First-principles data

formula  symmetry  system  measured  method  remark  result
Sn5Si4Ge  R3m  -  -  DFT (PBEsol)  -  E_form 0.18 eV/atom
inverse perovskite Ca3PbO  -  -  volume = 22.77 Å³/atom (diffraction)  DFT (PBE)  -  V/N 23.2 A^3/atom
Al (001) surface  -  8.1-Å-thick slab  -  DFT (PBE)  -  average nearest-neighbor distance ⟨d_NN⟩ 2.857 angstrom; distance between the top and bottom atomic planes of the slab 6.271 angstrom; shortest interatomic distance d_min 2.857 angstrom
AgBiTeCl2  Cmcm  -  -  DFT (PBEsol)  -  calculated density 6.168 g cm⁻³; average nearest-neighbor distance ⟨d_NN⟩ 2.788 angstrom; unit-cell edge length a 4.200 angstrom; lattice parameter b 14.91 angstrom; c lattice constant 8.863 angstrom; avg. distance from Te to its 4 NNs 2.782 angstrom
Na2SeO4  Fddd  neutral O vacancy (V_O), 28-site supercell, all Δμ = 0 relative to the elemental phases  -  DFT-LDA  doubtful: it includes the strain energy of another functional's geometry  E_f 1.68 eV
TaSe2  P63/mmc  P substituting for Se, 1 in 16  -  optB88-vdW  -  DOS near E_F (about ±0.4 eV) 0.655 states/eV per atom
ordered Mg0.5Zn0.5WO4  P2  vanadium dopant on a W site (site 2 of 2), 1 of 4 replaced  -  DFT (PBEsol)  -  unit-cell edge length a 4.644 angstrom; lattice parameter b 5.678 angstrom; c lattice constant 4.908 angstrom; avg. dopant–NN distance (6 neighbors) 1.915 angstrom; atomic volume change ΔΩ/Ω_0 -1.637 %
Al3Ge  P63/mmc  -  -  TPSS  -  E_form 0.09 eV/atom